With hybrid DFT (HSE06), we obtain for VSbO4 in C2/c a theoretical electronic band gap of 2.91 eV.

Calculations on RbF3 in I4/mcm with r2SCAN+rVV10 yield a theoretical electronic band gap of 2.98 eV.

Calculations on HfTaCAs in P-3m1 with phonons alone in PBEsol, at 300 K yield a 300 K mean free path of conduction electrons of 22.0 nm.

Calculations on CaAuSb in P63mc with r2SCAN+rVV10 yield a V/N of 24.4 Å³ per atom. In the lab, CaAuSb (P63/mmc) shows a volume of 23.85 Å³/atom (diffraction).

With DFT (r2SCAN), we obtain for Ca2HgZn2 in I4/mmm a solar absorptance of a flat surface of 20 %, a −ε_1/ε_2 at 532 nm of 2.48, an optical reflectance for 532 nm light of 78 %, a light transmittance τ_v of a layer of thickness 10 nm under daylight illumination of 44 % and a 532 nm reflectivity contrast between light polarizations of 32 points.

Calculations on InTaS2 in P63/mmc with DFT (r2SCAN) yield a solar absorptance of a flat surface of 52 % and a light transmittance τ_v of a layer of thickness 200 nm under daylight illumination of 0.0 %.

With r2SCAN+rVV10, we obtain for TiSiTe in P4/nmm a ρ_calc of 5.60 g/cc, an energy above the convex hull of competing phases of 7 meV atom⁻¹, a cohesion energy of 4.77 eV atom⁻¹ and a D(E_F) of 0.32 per eV per atom.

Calculations on Nb4WSnC4 in P-6m2 with PBEsol, Reuss's bound at 300 K yield a PBEsol Reuss bulk modulus K_R at 300 K of 241 GPa.

With hybrid DFT (HSE06), we obtain for NaLiB2C2N2H6 in P-3m1 a total magnetic moment per atom of 0.00 Bohr magnetons per atom.

With phonons alone in r2SCAN, at 300 K, we obtain for Hf3HgB4 in R-3m an electron MFP at 300 K from r²SCAN of 10.4 nm.

Calculations on AuICl2 in R3m with r2SCAN+D4 yield a ρ_calc of 5.20 g/cc.

With r2SCAN+rVV10, we obtain for chalcopyrite AgAlSe2 in I-42d a theoretical Kane energy at the minimum direct band gap of 2.64 eV and a theoretical optical absorption edge minus bandgap of 0.25 eV.

With r2SCAN+rVV10, we obtain for Tl2Te3 in Cc a V/N of 34.9 Å³ per atom. In the lab, Tl2Te3 (Cc) shows a volume of 32.91 Å³/atom (diffraction).

Calculations on NaAg6Te4 in I4/mmm with r2SCAN+rVV10, from the optical spectrum yield a plasma frequency of the Drude term of 2.49 eV.

Calculations on Li5Mg2N3 in R3m with DFT (r2SCAN) yield a total magnetic moment per atom of 0.00 Bohr magnetons per atom.

With r2SCAN+rVV10, we obtain for NaHoS2 in R-3m a m*_e along the lightest axis of 0.46 m₀, a m*_e along the heaviest axis of 0.67 m₀, an electron density-of-states effective mass of 1.32 m₀, an energy separation to the next conduction band at the CBM of 3.25 eV, a minimum CB to CB+1 separation ΔE_min around the CBM of 2.89 eV and a hole effective mass in the lightest direction of 0.77 m₀.

With DFT (r2SCAN), we obtain for CsKAs3 in Fmmm a total magnetic moment per atom of 0.00 Bohr magnetons per atom.

With r2SCAN+rVV10, we obtain for LaRuH4 in Ama2 a largest principal value of ω_p of 5.64 eV and a ratio of the highest to the intermediate plasma energy ħω_p of 6.5.

With DFT (r2SCAN), we obtain for Rb3AuGa8 in I-4m2 a V/N of 24.6 Å³ per atom.

Calculations on ScZn2Ge in P4/mmm with DFT (r2SCAN) yield a total magnetic moment per atom of 0.00 Bohr magnetons per atom.

Calculations on Cs2Au2TeS in Pmm2 with DFT (r2SCAN) yield a total magnetic moment per atom of 0.00 Bohr magnetons per atom.

Calculations on LuPd2Au in I-4m2 with DFT (r2SCAN) yield a V/N of 17.3 Å³ per atom.

With DFT (r2SCAN), we obtain for Li2Pd2O3 in Immm a V/N of 10.9 Å³ per atom.

Calculations on Rb2AgSbCl6 in Fm-3m with r2SCAN+rVV10 yield a total magnetic moment per atom of 0.00 Bohr magnetons per atom.

With PBE with independent particles and HSE06's gap, at 589 nm, we obtain for AgLaOTe in P4/nmm (gap: HSE06, wavelength: 589, thickness: 500) a 589 nm refractive index of 3.09 and a birefringence value (Δn) at λ = 589 nm of 0.020.

With DFT (r2SCAN), we obtain for Li2HfN2 in P-3m1 an E_f of -1.36 eV atom⁻¹.

With isotropic Eliashberg theory in PBEsol, we obtain for Zr4RhAs in I422 an isotropic Eliashberg T_c of 1.4 K.

With r2SCAN+rVV10, we obtain for Tl2PbW2O8 in R-3m a V/N of 17.3 Å³ per atom.

Calculations on CaZrF6 in P42/m with DFT (r2SCAN) yield a clamped-ion dielectric permittivity ε(∞) of 2.43, a frequency of the lowest-lying optic mode at the zone centre of 77 cm-1, a highest phonon frequency at Γ with the non-analytical term correction of 640 cm-1 and an average frequency ω_avg of the polar lattice vibrations of 104 cm-1.

With DFT (r2SCAN), we obtain for wurtzite-stannite Cu2CdGeS4 a total magnetic moment per atom of 0.00 Bohr magnetons per atom.

Calculations on SrPd2P2 in I4/mmm with DFT (r2SCAN) yield a V/N of 17.6 Å³ per atom. As measured, it has a volume of 17.48 Å³/atom (diffraction).

Calculations on TaNbO4Cl2 in Pm with HSE06+D3 yield a theoretical electronic band gap of 3.33 eV.